DFT results

Task: estimate the GGA-PBEsol result for PtHg₅ (No. 65).
Answer: density of states within about 0.2 eV of the Fermi level 0.427 states/eV per atom

Q: What does LAK give for ScTi₂B₆ (No. 191)?
A: The density of states within about 0.2 eV of the Fermi level is 0.179 states/eV per atom.

Q: What does HSEsol give for WPt (P4/nmm)?
A: The density of states within about 0.2 eV of the Fermi level is 0.416 states/eV per atom, the mean Fermi velocity is 6.731 10⁵ m/s, the shear modulus (Hill average) is 109.5 GPa, the Young's modulus (Hill average) is 294.9 GPa, the elastic constant C11 is 632.8 GPa and the elastic constant C12 is 100.4 GPa.

Q: What does HSE06 give for SrRhGa (No. 129)?
A: The density of states within about 0.2 eV of the Fermi level is 0.159 states/eV per atom.

Task: estimate the HSE03 result for MoAl₂ (No. 10) (with the lattice vectors of TiAl₂).
Answer: density of states within about 0.2 eV of the Fermi level 0.612 states/eV per atom

Task: estimate the GGA-PBEsol result for BaZn₂Ni (No. 166).
Answer: density of states within about 0.2 eV of the Fermi level 0.666 states/eV per atom, mean Fermi velocity 4.563 10⁵ m/s, shear modulus (Hill average) 17.84 GPa, Young's modulus (Hill average) 48.23 GPa, elastic constant C11 113.4 GPa and elastic constant C12 45.85 GPa

Task: estimate the HSE06 result for SnPtGe (No. 216).
Answer: density of states within about 0.2 eV of the Fermi level 0.297 states/eV per atom and mean Fermi velocity 9.533 10⁵ m/s

Task: estimate the HSE06 result for Cu₂As (No. 71).
Answer: density of states within about 0.2 eV of the Fermi level 0.229 states/eV per atom and mean Fermi velocity 9.468 10⁵ m/s

Q: What does HSE06 give for L12 MnNi₃ (uniaxial [110] strain of +2%, laterally clamped)?
A: The density of states within about 0.2 eV of the Fermi level is 0.328 states/eV per atom, the spin polarisation near the Fermi level is -26.31 %, the largest spin moment on one atom is 3.971 μB, the energy relative to the unstrained cell is 4.051 meV/atom and the uniaxial stress, positive in tension is 5.303 GPa.
In experiments on unstrained MnNi3 (Pm-3m), the ordered moment is 3.2 μB (for Mn, ordered alloy).

Q: What does LDA give for Nb2ZnC (P63/mmc)?
A: The density of states within about 0.2 eV of the Fermi level is 0.389 states/eV per atom.

Task: estimate the vdW-DF-cx result for AgCu (No. 221) (with the lattice vectors of PdCu).
Answer: density of states within about 0.2 eV of the Fermi level 0.281 states/eV per atom

Q: What does GGA-PBEsol give for VW (No. 38) (remark: doubtful)?
A: The density of states within about 0.2 eV of the Fermi level is 0.905 states/eV per atom.

Q: What does LAK give for Y₂HfIn₂ (No. 71)?
A: The density of states within about 0.2 eV of the Fermi level is 1.035 states/eV per atom.

Task: estimate the LDA result for Hf₂ZrN (No. 71).
Answer: density of states within about 0.2 eV of the Fermi level 0.719 states/eV per atom and mean Fermi velocity 3.115 10⁵ m/s

Task: estimate the HISS result for SrIrNi (No. 74).
Answer: density of states within about 0.2 eV of the Fermi level 0.390 states/eV per atom

Task: estimate the HSE06 result for Ti₂Al₃ (No. 83).
Answer: density of states within about 0.2 eV of the Fermi level 0.454 states/eV per atom

Task: estimate the HSE06 result for BSi₂Bi (No. 122).
Answer: density of states within about 0.2 eV of the Fermi level 0.072 states/eV per atom

Task: estimate the OFR2 result for HfCuZn4 (P6/mmm).
Answer: density of states within about 0.2 eV of the Fermi level 0.392 states/eV per atom

Q: What does r²SCAN give for NiCuTe (F-43m)?
A: The density of states within about 0.2 eV of the Fermi level is 0.511 states/eV per atom and the mean Fermi velocity is 6.097 10⁵ m/s.

Q: What does r²SCAN give for CdLaPt₂Al₂ (No. 164)?
A: The density of states within about 0.2 eV of the Fermi level is 0.412 states/eV per atom.

Task: estimate the HSE06 result for PtTe₂ (platinum ditelluride) (No. 164) (+1.5% shear, axes [1-100] and [11-20]).
Answer: density of states within about 0.2 eV of the Fermi level 0.311 states/eV per atom, mean Fermi velocity 5.395 10⁵ m/s, energy relative to the unstrained cell 1.000 meV/atom and shear stress 0.849 GPa

Task: estimate the r²SCAN+SOC result for Pd₅SnSi (No. 123).
Answer: density of states within about 0.2 eV of the Fermi level 0.143 states/eV per atom

Task: estimate the TM result for Cs₄Hg₂PAs (No. 187).
Answer: density of states within about 0.2 eV of the Fermi level 0.932 states/eV per atom

Task: estimate the r²SCAN+SOC result for Ti₅Ru (No. 65) (uniaxial [100] strain of +3%, laterally clamped).
Answer: density of states within about 0.2 eV of the Fermi level 1.144 states/eV per atom, energy relative to the unstrained cell 10.01 meV/atom and uniaxial stress, positive in tension 6.507 GPa

Q: What does r²SCAN+D4 give for ZnAg (No. 129)?
A: The density of states within about 0.2 eV of the Fermi level is 0.244 states/eV per atom.

Task: estimate the WC result for SnPtS₄ (No. 10).
Answer: density of states within about 0.2 eV of the Fermi level 0.121 states/eV per atom

Q: What does optB86b-vdW give for hexagonal close-packed nickel?
A: The density of states within about 0.2 eV of the Fermi level is 2.041 states/eV per atom, the spin polarisation near the Fermi level is -83.25 % and the largest spin moment on one atom is 0.602 μB.
Experiment gives Ni (Fm-3m) an ordered moment of 0.6 μB (for Ni, reduced to saturation at 0 K).

Q: What does vdW-DF-C09 give for MgAu₅As (No. 123) (remark: doubtful)?
A: The density of states within about 0.2 eV of the Fermi level is 0.308 states/eV per atom.

Q: What does PBEsol+SOC give for Ti3Zn2Ga (Cmmm)?
A: The density of states within about 0.2 eV of the Fermi level is 0.942 states/eV per atom.

Q: What does GGA-PBEsol give for MoP (molybdenum phosphide) (No. 62)?
A: The density of states within about 0.2 eV of the Fermi level is 0.522 states/eV per atom.

Task: estimate the GGA-PBEsol result for Cu3Ir4Ge2 (P-3m1) (on the lattice of Cu3Co4Ge2).
Answer: density of states within about 0.2 eV of the Fermi level 0.457 states/eV per atom

Task: estimate the rMS-RPBEl result for Co₂PtNi (No. 139).
Answer: density of states within about 0.2 eV of the Fermi level 0.734 states/eV per atom, mean Fermi velocity 4.144 10⁵ m/s, spin polarisation near the Fermi level -55.61 % and largest spin moment on one atom 1.971 μB